{"compound": "NiSe", "space_group": "P42/mmc, tetragonal", "method": "PET-OMat-S (machine-learned potential)", "volume per atom [Å³/atom]": 18.8, "measured": "NiSe (P63/mmc): volume 15.55 Å³/atom (diffraction)"}
{"compound": "NaLiZr4O8", "space_group": "F-43m, cubic", "method": "DFT (PBEsol)", "D(E) averaged from about 0.4 eV below to about 0.4 eV above EF [states/eV per atom]": 0.261}
{"compound": "TiSnSe4", "system": "2D sheet, in-plane strain: +0.75%, biaxial", "method": "DFT (LDA)", "D(E) averaged from about 0.2 eV below to about 0.2 eV above EF [states/eV per atom]": 0.215, "ΔE vs. the undeformed cell [meV atom⁻¹]": 1.128, "average in-plane stress (tensile positive) [N/m]": 0.604}
{"compound": "HfSnSiGeO8", "space_group": "Imm2, orthorhombic", "method": "SevenNet-0 (machine-learned potential)", "remark": "without LO-TO splitting", "highest Γ-point phonon frequency [cm⁻¹]": 828}